First-principles data

| Crystal | Symmetry | Case | Theory | Result | expt. |
|---|---|---|---|---|---|
| PdIn$_{2}$ | R3m | - | DFT-PBE | V/N 21.4 Å3/atom | - |
| hexagonal AgNiO$_{2}$ | P6$_{3}$/mmc | - | r2SCAN+rVV10 | Fermi-level density of states 0.379 states/eV per atom; spin polarisation of the electronic states near the Fermi level 100 %; largest atomic spin magnetic moment 0.966 μB | AgNiO2 (2H hexagonal, charge-ordered sqrt3 x sqrt3 cell, P6322): ordered moment 1.522 μB (for Ni, 4 K, neutron powder diffraction) |
| GaAl4As5 | Cm | -3% uniaxial strain along [001] | GFN1-xTB (tight binding) | V/N 21.8 Å3/atom | - |
| B$_{2}$AsSb | R3m | +1% [0001] uniaxial strain | optB88-vdW | V/N 16.4 Å3/atom | - |